r2SCAN predicts that MgSc2O4 (space group Pnma) has an electronic dielectric permittivity ε_el (r2SCAN meta-GGA) of 4.15.
PET-OMATPES, in a cluster expansion on structures that the potential relaxed and DFT didn't gives Al2Ni6Lu3 (space group Im-3m) (pair: Al Ni) a disordering temperature T_dis (MLIP-CE) of 2700 K, an antisite concentration at 1000 K from a cluster expansion fitted to a machine-learned potential of 0.2 % and an ordering energy from an MLIP-based cluster expansion of 98 meV per atom.
r2SCAN predicts that ditantalum carbide (space group P-31m) has a volumetric mass density of 15.01 g/cc, a formation energy ΔE_cp relative to the most competing phases of 61 meV per atom, a cohesive energy of 8.48 eV atom⁻¹ and a density of states at the Fermi level of 0.32 per eV per atom. In experiments on Ta2C (hexagonal), the density is 15.1 g/cm³ (298 K) and the cohesive energy is 8.58 eV per atom (atomization energy from thermochemical data at 298 K).
r2SCAN gives a (210)-oriented Mg2Si2AsP3 surface (space group C2) an E_surf of 0.9 J/m2.
HSE06 predicts that langasite TaFe3Ba3Si2O14 has a theoretical lowest direct bandgap of 4.30 eV and a theoretical band-gap energy (incl. SOC) of 4.10 eV.
phonons alone in r2SCAN, at 300 K gives Sc5Ti3N8 (space group R-3m) a r2SCAN electron mean free path at 300 K, including any spin-orbit correction of 8.3 nm and a phonon-limited electrical resistivity at 300 K of 15.37 uOhm cm.
r2SCAN+rVV10 gives Bi3MgO6 (space group R-3) a volumetric mass density of 8.30 g/cc, a formation energy ΔE_cp relative to the most competing phases of 114 meV per atom, a cohesive energy of 4.18 eV atom⁻¹ and a density of states at the Fermi level of 0.32 per eV per atom.
r2SCAN+rVV10 gives Sr3Ge2Sb4 (space group P21/c) a formation energy from the elements of -0.8 eV atom⁻¹.
HSE06 predicts that YSb5O14 (space group Pnma) has a theoretical band gap of 1.9 eV.
HSEsol, of the electrons alone, at long wavelengths gives chalcopyrite magnesium silicon diphosphide an optical birefringence of 0.038 and a refraction index of 2.754.
r2SCAN+rVV10 predicts that MgAg2SiTe4 (space group I-42m) has an average volume per atom of 31 Å^3/atom.
r2SCAN gives diopside (calcium magnesium disilicate) (space group C2/c) a Debye sound velocity of 5.22 km/s, a max. P-wave velocity V_P over all directions of 9.42 km/s, a lowest elastic wave velocity along any direction of 4.13 km/s, a longitudinal acoustic impedance of the polycrystalline aggregate of 26.4 MRayl and a κ_min (Cahill, 300 K) of 1.46 W/(m K). In the lab, it shows a mean speed of sound of 4.989 km/s (measured elastic constants).
r2SCAN gives R-Nb2O5 (space group C2/m) a net spin moment of 0.0 μB per atom.
phonons at Γ and the response to a field (r2SCAN+rVV10) gives GeSeS (space group P21/c) a zero-frequency dielectric constant ε(0) given to AMSET of 7.4 and an effective energy of the polar optical phonons of 32 meV.
r2SCAN predicts that zinc-blende InSb (space group F-43m) has a visible light transmission (VLT) at 200 nm film thickness of 0.00 %, a quasi-static Q_LSPR (−ε_1/ε_2) at 555 nm of 0.00, a spectral reflectance at 555 nm of 41 % and an absolute reflectance anisotropy between polarizations at 555 nm of 0 points.
r2SCAN predicts that hexagonal InNi3 (remark: the magnetic order is undecided) has a largest local moment of 0.43 μB, a μ_0M of 0.00 T, a magnitude of the spin polarisation of the Fermi-level density of states of 0.00 % and an energy gain of the FM state over the most stable alternative spin configuration of -5 meV per magnetic atom.